compound  space group  case  observed  functional  remark  calculated band gap [eV]
Zr2TiN  P63/mmc  -  -  PBEsol  -  0.0
cubic PbHfO3  Pm-3m  at 4 GPa, started as Pm-3m  PbHfO3 (perovskite, Pbam) at ambient pressure: band gap 3.4 eV (optical measurement)  r2SCAN  -  2.9
lithium magnesium zirconium oxide (Li$_2$MgZrO$_4$)  I$\bar{4}$m2  uniaxially strained by +1.6% along [001]  -  r2SCAN  -  3.7
Cs$_2$KAsI$_6$  Fm$\bar{3}$m  -  -  PBEsol  -  2.1
S  Pbam  -  S (native sulfur, Fddd): band gap 2.6 eV (approximate)  HSEsol  -  0.0
CdI$_2$ (cadmium diiodide)  R$\bar{3}$m  -  CdI2 (phase not stated): band gap 3.5 eV  HSE03  -  2.8
sodium magnesium arsenide (NaMgAs)  P4/nmm  (001)-plane biaxial strain: -2.25%  -  WC  -  1.0
In2GaAlSe6  P-6m2  -  -  rSCAN  -  0.0
ordered MnSe$_{0.5}$Te$_{0.5}$  C222  uniaxially strained by +2% along [001]  MnSe0.5Te0.5 (alloy, P63mc): band gap 2.7 eV (film, UV-visible optical transmission)  HSEsol  -  2.2
ordered ZnSe$_{0.5}$Te$_{0.5}$  P3m1  -  ZnSe0.5Te0.5 (alloy, F-43m): band gap 2.3 eV  HSE06@PBE  -  1.4
Cs$_2$K$_2$NCl  Pm  using the Cs$_2$Rb$_2$NCl cell parameters  -  PBEsol  -  0.0
ordered Ga$_{0.5}$Al$_{1.5}$O$_3$  R$\bar{3}$  ordered R$\bar{3}$ structure with 12% unlike-atom pairs  Ga0.5Al1.5O3 (alloy, R-3c): band gap 7.88 eV (film, XPS energy-loss onset)  PBEsol  -  4.5
InGaO3  P63/mmc  +1.6% biaxial strain in the (0001) plane, other dimensions held  unstrained InGaO3 (β-Ga2O3 type, C2/m): band gap 3.3 eV (approximate)  r2SCAN  -  2.0
Ni4Ag5Sn3  P3m1  -  -  vdW-DF2  -  0.0
lanthanum palladium nickel oxide (La$_4$PdNiO$_8$)  C2/m  at a pressure of 1.5 GPa  -  PBE  not the ground state  0.0
SnGeSi$_4$N$_8$  Pm  uniaxially strained by -3% along [001]  -  HSE06@PBE  -  4.2
yttrium indium nitride (Y$_3$InN$_4$)  R$\bar{3}$m  under uniaxial strain of -2.4% in the [0001] direction, other dimensions fixed  -  PBEsol  -  0.8
NaLiP2F12  R-3m  on the lattice of NaLiSb2F12  -  PBE  -  6.5
CsCl-type CsF  Pm-3m  -  CsF (NaCl structure, Fm-3m): band gap 9.8 eV  PBEsol  -  6.1
ScTaInC  P-6m2  P-6m2 order with 0% unlike pairs  -  SCAN  -  0.0
LN-type zinc tin trioxide  -  -  band gap 3.4 eV  RPBE+U  -  1.8
InGa3Se4  Cm  -  -  HSE06@PBE  -  1.2
smithsonite (zinc(II) carbonate)  -  at a pressure of 5 GPa  -  PBE  -  3.8
Sr$_2$GeTiO$_6$  P$\bar{3}$m1  -  -  HSE03  -  3.9